Calculated properties

According to MACE-MPA-0 (machine-learned potential), a neutral Al-site vacancy (V_Al) in In2AlPAs2 [Cm, monoclinic] (pure-element reservoirs, 30-atom supercell) has an E_f of 2.93 eV.
At the DFT-PBEsol level, the (010) surface plane of Si2GeSn [Cm, monoclinic] (5.1 Å thick layer) shows a mean density of states in a window of roughly ±0.2 eV centred on E_F of 0.467 states/eV per atom.
At the PET-OMat-S (machine-learned potential) level, PdNiGeSi [Pmm2] (remark: without LO-TO splitting) shows a highest-frequency Γ mode without LO–TO splitting of 275 cm⁻¹.
At the DFT-PBEsol level, a Si-on-N substitution (Si_N) (site 1 of 2) in Ti4N4SO [Cm, monoclinic] (on 1 of 12 sublattice sites) (remark: doubtful: it includes the strain energy of another functional's geometry) shows an energy of substitution of 0.73 eV.
At the DFT (r2SCAN) level, rhombohedral K2Sn2O3 shows a volume per atom of 21.3 Å³ per atom. In the lab, it shows a volume of 21.28 Å³/atom (diffraction).
At the HSE03 level, a (11-20) film of HgCdSe2 (about 9 Å thick, with S for the outermost Se) shows an EA of 4.44 eV.
At the DFT-PBE level, SrSO3 [P21/m] shows a volume per atom of 14.8 Å³ per atom.
At the DFT (LDA) level, the (001) surface plane of CrB-type ZrSi (13.1 Å thick layer) (remark: doubtful: it includes the strain energy of another functional's geometry) shows a surface energy γ of 2.15 J/m2.
According to DFT (r2SCAN), a Li-on-Mg substitution (Li_Mg) in magnesium cobalt oxide (Mg2CoO4) [Fd-3m, cubic] (on 1 of 8 sublattice sites) (remark: doubtful) has a cell spin magnetic moment of 0.000 Bohr magnetons and a highest spin magnetic moment among all atomic sites of 3.130 Bohr magnetons.
At the DFT-PBE level, intermetallic Pd5PtGa2 [I4/mmm, tetragonal] shows a ΔH_f of -0.44 eV/atom.
According to HSE06@PBE, the (100) surface plane of potassium gold sulfide (KAuS) [Cmcm, orthorhombic] (12.5 Å thick layer) has a calculated minimum direct band gap of 2.969 eV.
According to DFT (LDA), the (11-20) surface of CoZnOS [P3m1] (6.9 Å film) has a net magnetization of 0.74 Bohr magnetons per atom.